Simulation summary

Compound	Space group	Functional	Remark	Result	expt.
Ac2O2S	P-3m1, No. 164	HSE06	-	calculated E_g (direct) 4.23 eV; calculated band gap with SOC 4.01 eV	-
Sr2SnO4	Pbam, No. 55	HSE06	-	calculated energy band gap 4.20 eV	Sr2SnO4 (Cmce): optical gap = 4.6 eV (roughly, at an unstated temperature, by optical absorption)
SrPbF4	P4/mmm, No. 123	G0W0 with spin-orbit coupling	-	calculated energy band gap 6.78 eV	-
HgScIO6	P-31c	r2SCAN+rVV10	-	bulk modulus B_0 117 GPa	-
Rb3Pd9Ge4Si2	Cm, No. 8	r2SCAN	with most of the surface rearranged	elongation of the Wulff polyhedron 1.01; flatness of the Wulff polyhedron 1.06; largest {hkl} Wulff area fraction 25 %; weighted surface energy γ̄ (Wulff shape) 0.85 J/m2; formation energy of a 5 nm nanoparticle -0.344 eV atom⁻¹; Wadell sphericity of the Wulff polyhedron 0.95	-
Y2Sc2HfN5	R-3m, No. 166	r2SCAN	-	V/N 12.6 Å³ per atom	-
In5Nb12O32	P2/m	r2SCAN	-	ρ 4.82 g/cm3; ΔE vs. competing phases 56 meV/atom; atomisation energy per atom 6.23 eV atom⁻¹; electronic density of states at the Fermi level N(E_F) 0.10 per eV per atom	-
B2S3	Cm, No. 8	vdW-DF3-opt2	-	sliding barrier ΔE_slide 1.63 meV/Å²; sliding energy barrier (higher value if there are two interlayer gaps) 1.63 meV/Å²	-